Calculated properties

rhombohedral AlBi2ScO6 in R3, #146
functional: vdW-DF-C09
calculated smallest valence-to-conduction band gap at the same k-point: 1.707 eV

cubic Os2RbO6 in Fd-3m, #227
functional: PET-OMat-S (machine-learned potential)
average volume per atom: 15 Å³/atom
measured: volume 14.34 Å³/atom (2 K, diffraction)

monoclinic Al2GaPAs2 in Cm, #8
functional: DFT-PBEsol
direction-averaged hole mass mh (harmonic mean): 0.224 m_e
GH: 42.85 GPa
modulus of elasticity (Hill average): 108.3 GPa
Poisson's ratio (Voigt–Reuss–Hill average): 0.263
Vickers hardness (empirical model): 6.471 GPa

rhombohedral Ni2FeTeO6 in R3, #146
functional: DFT-PBE
remark: not the ground state
formation energy per atom: -0.9 eV atom⁻¹

KLiSe in P4/nmm, +0.8% uniaxial strain along [100]
functional: PBE+D4
lowest optical phonon frequency at Γ (imaginary shown as negative): 91.20 cm⁻¹
ε∞ (isotropic average): 4.049
long-wavelength refractive index n∞ averaged over polarisation directions: 2.012

alpha′-FeCo, at 12 GPa
functional: DFT-PBE
average volume per atom: 11 Å³/atom
measured: FeCo (Pm-3m) at ambient pressure: volume 11.66 Å³/atom (diffraction)

orthorhombic K4Sb2O5 in Amm2, #38, uniaxial [001] strain of -3.6%, laterally clamped
functional: PET-OMat-S (machine-learned potential)
strain energy per atom: 3.480 meV atom⁻¹
σ (uniaxial, tension positive): -1.623 GPa

orthorhombic TiPtHf in Pnma, #62, at 10 GPa
functional: DFT (LDA)
near-Fermi-level density of states (DOS, window half-width ≈ 0.4 eV): 0.981 states/eV per atom

PbSiC2 in P3m1
functional: GLLB-SC
electron effective mass: 0.10 m_e

LaFe3Si2 in P6/mmm, +2.4% biaxial strain in the (0001) plane
functional: DFT-PBE
remark: doubtful
c lattice constant: 3.621 angstrom
(0001) out-of-plane strain: -2.178 %

hexagonal Fe4NbSc in P-6m2, #187, at 7.5 GPa
functional: DFT-PBE
volume change: -4.482 %

NbWCSi in Pmm2
functional: DFT-PBEsol
formation energy per atom: -0.1 eV atom⁻¹

tetragonal hafnium oxide in P42/nmc, #137, ε_biax = -2% in the (001) plane
functional: rSCAN
average volume per atom: 11 Å³/atom
measured: unstrained HfO2 (P21/c): volume 11.53 Å³/atom (diffraction)

vanadium(III) oxybromide, two-dimensional structure, ε_biax = +1.5% in plane
functional: DFT (LDA)
E_vac − EF: 4.9 eV

WGeSi in I4mm
functional: DFT-PBEsol
lowest optical phonon frequency at Γ (imaginary shown as negative): 186.0 cm⁻¹

tetragonal GeSi2N4 in I-42d, #122
functional: DFT-PBE
a: 6.587 angstrom
c lattice constant: 6.683 angstrom
D_calc: 4.234 g/cc
mean NN distance: 1.769 angstrom